Simulation summary

compound; space group; case; functional; result; measured
rhombohedral ordered RuGe0.25Si0.75; R3, rhombohedral; -; SevenNet-0 (machine-learned potential); "isotropic shear modulus μ (Hill approximation) 37.04 GPa; modulus of elasticity (Hill average) 87.61 GPa; c11 99.60 GPa; c12 21.00 GPa; c13 12.81 GPa; c33 122.2 GPa"; -
FeMoPPb; Pm; -; r2SCAN; "N(E) within ~0.2 eV of E_F 0.669 states/eV per atom; spin polarisation in the vicinity of the Fermi level -18.29 %; max. atomic spin moment m_s 1.871 μB"; -
trigonal ScLaO3; P3m1, trigonal; -; r2SCAN; ΔE_f -3.6 eV/atom; -
monoclinic W2CoFeO8; P2, monoclinic; -; MACE-MPA-0 (machine-learned potential); atomic volume 12 A^3/atom; -
monoclinic ordered Sn0.5Ge0.5STe; Pm, monoclinic; under an applied pressure of 1.5 GPa; r²SCAN+D3(BJ); atomic volume 25 A^3/atom; -
tetragonal Ag2Lu; I4/mmm, tetragonal; -; PBE; "N(E) within ~0.2 eV of E_F 0.360 states/eV per atom; mean magnitude of the group velocity on the Fermi surface 6.583 10⁵ m/s; orientationally averaged unscreened plasma frequency 4.908 eV; ab-plane unscreened plasma frequency 5.019 eV; c-axis Drude plasma frequency 4.679 eV; ρ × λ (directional average) 16.30 10⁻¹⁶ Ω m²"; -
rock salt TiN; -; biaxially strained by +1% in the (001) plane; GFN1-xTB (tight binding); atomic volume 9 A^3/atom; unstrained TiN (Fm-3m): volume = 9.51 Å³/atom (diffraction)
Ni3AgIn6; P3m1; -1.2% biaxial strain in the (11-20) plane; PBEsol; "N(E) within ~0.2 eV of E_F 0.256 states/eV per atom; mean biaxial stress (tension positive) -2.287 GPa"; -
PbTiO3; Amm2; -; GW (G0W0 from PBE); calculated band-gap energy 3.8 eV; -
cubic BiAg3; Pm-3m, cubic; -; PET-OMAD-S (machine-learned potential); "longitudinal wave velocity of the polycrystalline aggregate 3.165 km/s; shear sound speed (polycrystalline) 1.431 km/s; Debye temperature derived from elastic moduli 178.2 K"; -
monoclinic Al2Ga4Sb2PN3; Pm, monoclinic; -; PBEsol; "a-axis lattice constant 6.994 angstrom; unit-cell parameter b 3.335 angstrom; lattice parameter c 9.369 angstrom; D_calc 4.940 g/cm³; mean distance to the closest neighbouring atom 2.080 angstrom; lattice angle β of the conventional cell 92.91 deg"; -
AgHF2; R-3m; at 4 GPa; PBEsol; "lowest optical-branch frequency at the BZ center (negative for an imaginary mode) 71.74 cm^-1; mean electronic dielectric constant ε_∞ 3.296"; -